Computed values

BaCu₂As₂ (I4/mmm), (1 0 1)-oriented surface, film thickness 7.9 Å by optB88-vdW (remark: doubtful: it includes the strain energy of another functional's geometry) -> γ_surf 0.71 J m-2
PdNiGeSi (Pmn2₁), (0 1 0)-oriented surface, film thickness 10.9 Å by DFT (r2SCAN) -> WF 4.70 eV
ordered W₀.₂₅Mo₀.₇₅S₂ (P-6m2), rhenium dopant on a molybdenum site (Re_Mo) (site 2 of 2), 1 of 12 replaced by PW91 (remark: doubtful) -> net spin magnetization integrated over the cell 0.459 Bohr magnetons, largest atomic spin magnetic moment 0.148 Bohr magnetons
ordered Ga₀.₂Al₀.₈As (R3m), (11-20)-oriented surface, film thickness 6.1 Å by DFT (PBE) -> EA 4.95 eV
AuMg (R-3m) by DFT (PBE) -> density of states within about 0.4 eV of the Fermi energy 0.278 states/eV per atom
Si3C (Imm2), B substituting for Si (site 3 of 3), 1 in 24 by DFT (PBEsol) -> density of states within about 0.4 eV of the Fermi energy 0.148 states/eV per atom
PtCoOSe (R3m) by CHGNet 0.3.0 (machine-learned potential) -> C44 7.41 GPa, VRH Poisson's ratio 0.432, longitudinal wave speed cL in a polycrystal 3.480 km/s, polycrystalline shear wave velocity 1.204 km/s, θD from the mean sound velocity 166.1 K
aluminum antimonide by DFT (PBE) (remark: doubtful) -> average high-frequency dielectric constant 12.16; vs observed: electronic permittivity = 10.2 (cubic)
PdNi (R-3m), (10-10)-oriented surface, film thickness 6.1 Å by DFT-LDA -> density of states within about 0.2 eV of the Fermi energy 1.697 states/eV per atom, spin polarisation near the Fermi level -74.76 %, largest atomic spin magnetic moment 0.869 Bohr magnetons
ordered In₀.₂₅Ga₀.₇₅S (P3m1), chlorine dopant on a sulfur site (Cl_S) (site 1 of 4), 2.78% Cl substitution by HSEsol -> computed largest Eg near the Fermi energy 1.733 eV, largest atomic spin magnetic moment 0.047 Bohr magnetons
rocksalt lithium chloride (Fm-3m), magnesium dopant on a lithium site (Mg_Li), 1 of 16 replaced by PET-OMat-S (machine-learned potential) -> substitution energy E_sub 2.22 eV
CV₂ (P-3m1), neutral hydrogen interstitial (Hᵢ), +2.25% biaxial (0001) strain, 27-atom supercell, C-rich conditions by PET-MAD-S 1.6 (machine-learned potential) -> energy of formation -0.28 eV
NiCu₂Al₃, (10-10) film, approx. thickness: 7 Å, orientation: {211} (parent cubic basis), substitution: Sn for outermost Al by DFT (PBEsol) -> average nearest-neighbor distance 2.470 angstrom, distance between the outermost atomic planes 6.590 angstrom, distance from a substituted site to the nearest host atom in the film 2.549 angstrom
zirconium dioxide, (100) film, approximately 9 Å thick by HSE03 -> computed minimum direct band gap 4.255 eV
Ga₃As₂PO₁₂ (C2) by DFT (PBEsol) -> mean interatomic distance between phosphorus and its 4 nearest neighbouring atoms 1.543 angstrom, mean interatomic distance between arsenic and its 4 nearest neighbouring atoms 1.707 angstrom
Zr₂TiSSe₅ (Cm), sheet, 2-layer-thick film by DFT-LDA (remark: doubtful) -> density of states within about 0.2 eV of the Fermi energy 0.138 states/eV per atom
diamond cubic Si (Fd-3m), (001) surface, 10.9 Å film, hydrogen-capped by DFT (PBE) -> computed minimum direct band gap 1.247 eV; vs observed: bulk Si (Fd-3m): smallest direct gap = 3.29 eV (single crystal, 300 K, low-field Schottky-barrier electroreflectance)
FeB-type HfSi (Pnma), (100) surface, 6.8 Å film by DFT (PBE) -> WF 2.84 eV
HfTiSi2 (P21/m) by DFT (PBE) -> ΔHf -0.77 eV atom⁻¹
AuCu₄Al₅ (Cm), (0 1 0)-oriented surface, film thickness 6.2 Å by DFT (PBEsol) -> WF 4.78 eV
sodium sulphide, (111) film, ca. 11 Å thick, outermost sodium exchanged for silver by HSE06@PBE -> EA 4.30 eV
WTiTe₄ (P-6m2), bismuth dopant on a tellurium site (Bi_Te) (next to 3 Ti), 25% Bi substitution by DFT-LDA (remark: doubtful: the average over energy may be far from the value at the Fermi level itself, and can even change the other way) -> density of states within about 0.4 eV of the Fermi energy 0.420 states/eV per atom
Ba₂CuO₂Cl (R-3m), neutral copper monovacancy (V_Cu), supercell size: 24 atoms by DFT (PBEsol) -> average outward movement of the atoms coordinating the defect site 0.298 angstrom, largest displacement of a host atom 0.298 angstrom
PdNiGe₂ (Pmn2₁), (1 0 0)-oriented surface, film thickness 5.3 Å by DFT (r2SCAN) (remark: doubtful: it includes the strain energy of another functional's geometry) -> γ_surf 1.30 J m-2